Simulation summary

With GGA-PBE, we obtain for ordered PbS0.5Se0.5 [P4/mmm, no. 123] (+2% uniaxial strain parallel to [001]) a volume of 29.0 Å³ per atom.
With AM05, we obtain for TaAgCs2S4 [Fddd, no. 70] (-1.5% uniaxial strain parallel to [100]) a volume of 32.6 Å³ per atom. In experiments on unstrained TaAgCs2S4 (Fddd), the volume is 32.40 Å³/atom (diffraction).
With PET-OMat-S (machine-learned potential), we obtain for Mg3Cd4SeTe6 [Cm] (+1% biaxial strain in the (001) plane) a volume of 34.8 Å³ per atom.
Calculations on Ag5FBr4 [I4/mmm, no. 139] (under 6 GPa pressure) with GGA-PBEsol yield a volume of 20.6 Å³ per atom.
Calculations on ReV2NbZr2 [C2/m, no. 12] (biaxially strained by +3% in the (010) plane) with GGA-PBEsol yield a volume of 17.5 Å³ per atom.
Calculations on Zn4GeSiO8 [I-4] (-1% uniaxial strain along [110]) with GGA-PBE yield a volume of 12.1 Å³ per atom.
Calculations on La2MnCoSi2 [P-4m2] (+1% biaxial strain in the (001) plane) with SevenNet-0 (machine-learned potential) yield a volume of 20.5 Å³ per atom.
With GGA-PBEsol, we obtain for AlZnPd [F-43m, no. 216] a volume of 16.8 Å³ per atom.
With r²SCAN, we obtain for D03 Fe3Si (remark: doubtful) a volume of 11.1 Å³ per atom. Experiment gives it a volume of 11.24 Å³/atom (diffraction).
Calculations on Cu2SnS3 [Cm] (Cm order) with r²SCAN yield a volume of 20.1 Å³ per atom. Experiment gives Cu2SnS3 (Cc) a volume of 20.11 Å³/atom (diffraction).
With PET-MAD-S 1.6 (machine-learned potential), we obtain for ordered Sn0.5Ge0.25Si0.25 [C222, no. 21] a volume of 22.6 Å³ per atom.
Calculations on normal spinel TiMg2O4 with r²SCAN yield a volume of 10.5 Å³ per atom.